DFT results

[DFT (PBEsol)] epsilon-HfH2 [I4/mmm]: electronic density of states near the Fermi level (within about 0.2 eV) = 0.165 states/eV per atom, G_Hill = 39.76 GPa, E_Hill = 110.0 GPa, elastic stiffness c11 = 263.6 GPa, elastic stiffness c12 = 108.5 GPa, elastic stiffness c13 = 125.2 GPa
[DFT (PBEsol)] NiAs-type SnPt, biaxially strained by -1.2% in the (0001) plane: electronic density of states near the Fermi level (within about 0.2 eV) = 0.365 states/eV per atom, average electron speed at the Fermi level = 9.548 10⁵ m/s, intraband plasma frequency ω_p (isotropic average) = 7.329 eV, Drude ħω_p (ab-plane component) = 7.979 eV, bare c-axis plasma frequency ω_p,c = 5.816 eV, direction-averaged ρλ = 10.06 10⁻¹⁶ Ω m²
[DFT (PBEsol)] AlAg [P3m1], on the lattice of AlCu: electronic density of states near the Fermi level (within about 0.2 eV) = 0.244 states/eV per atom, intraband plasma frequency ω_p (isotropic average) = 6.560 eV, Drude ħω_p (ab-plane component) = 6.576 eV, bare c-axis plasma frequency ω_p,c = 6.530 eV, direction-averaged ρλ = 11.36 10⁻¹⁶ Ω m², ρλ perpendicular to the c-axis = 11.11 10⁻¹⁶ Ω m²
[DFT (PBEsol)] Ti3Ta3Al2 [R32], on the lattice of Ti3W3Al2: electronic density of states near the Fermi level (within about 0.2 eV) = 1.284 states/eV per atom
[DFT (PBE)] bcc tantalum, biaxially strained by +3% in the (001) plane: electronic density of states near the Fermi level (within about 0.2 eV) = 1.438 states/eV per atom, average electron speed at the Fermi level = 5.375 10⁵ m/s, intraband plasma frequency ω_p (isotropic average) = 8.366 eV, Drude ħω_p (ab-plane component) = 8.073 eV, bare c-axis plasma frequency ω_p,c = 8.922 eV, direction-averaged ρλ = 4.448 10⁻¹⁶ Ω m² [experiment: unstrained Ta (Im-3m): plasma energy 7.2 eV (295 K, Drude fit), plasma energy 6.2 eV]
[optB88-vdW] NbVC2 [P3m1], on the lattice of NbSiC2: electronic density of states near the Fermi level (within about 0.2 eV) = 0.822 states/eV per atom, average electron speed at the Fermi level = 3.232 10⁵ m/s
[DFT-LDA] L12 ScAl3 [Pm-3m], at 10 GPa: electronic density of states near the Fermi level (within about 0.2 eV) = 0.268 states/eV per atom, average electron speed at the Fermi level = 8.284 10⁵ m/s
[DFT-LDA] Ti2RuAl [P4/mmm], on the lattice of Ti2RuCu: electronic density of states near the Fermi level (within about 0.2 eV) = 0.860 states/eV per atom, average electron speed at the Fermi level = 2.437 10⁵ m/s
[DFT (PBE)] Au [Fm-3m], at 2 GPa: electronic density of states near the Fermi level (within about 0.2 eV) = 0.279 states/eV per atom, average electron speed at the Fermi level = 13.51 10⁵ m/s, intraband plasma frequency ω_p (isotropic average) = 9.031 eV, direction-averaged ρλ = 8.287 10⁻¹⁶ Ω m² [experiment: Au (Fm-3m) at ambient pressure: plasma energy 8.7 eV]
[DFT (PBE)] silver subfluoride (Ag₂F), under uniaxial strain of +2% in the [1-100] direction, other dimensions fixed: electronic density of states near the Fermi level (within about 0.2 eV) = 0.123 states/eV per atom
[LAK] InBAs2 [R3m]: electronic density of states near the Fermi level (within about 0.2 eV) = 0.043 states/eV per atom
[DFT (PBEsol)] CaNiF3 [Pm-3m]: electronic density of states near the Fermi level (within about 0.2 eV) = 0.384 states/eV per atom, near-E_F spin polarization = -80.07 %, maximum local spin moment = 1.112 μB
[DFT-LDA] fcc calcium [Fm-3m], under 1.5 GPa (remark: doubtful: the average over energy may be far from the value at the Fermi level itself, and can even change the other way): electronic density of states near the Fermi level (within about 0.2 eV) = 1.139 states/eV per atom
[r2SCAN meta-GGA] TiWMoAl5 [P4/mmm]: electronic density of states near the Fermi level (within about 0.2 eV) = 0.654 states/eV per atom
[WC] Hf2Al [I4/mcm]: electronic density of states near the Fermi level (within about 0.2 eV) = 1.015 states/eV per atom
[revPBE] TaP₂ (tantalum diphosphide) [P6/mmm]: electronic density of states near the Fermi level (within about 0.2 eV) = 0.621 states/eV per atom, average electron speed at the Fermi level = 7.170 10⁵ m/s, intraband plasma frequency ω_p (isotropic average) = 9.228 eV, Drude ħω_p (ab-plane component) = 9.056 eV, bare c-axis plasma frequency ω_p,c = 9.564 eV, direction-averaged ρλ = 5.423 10⁻¹⁶ Ω m²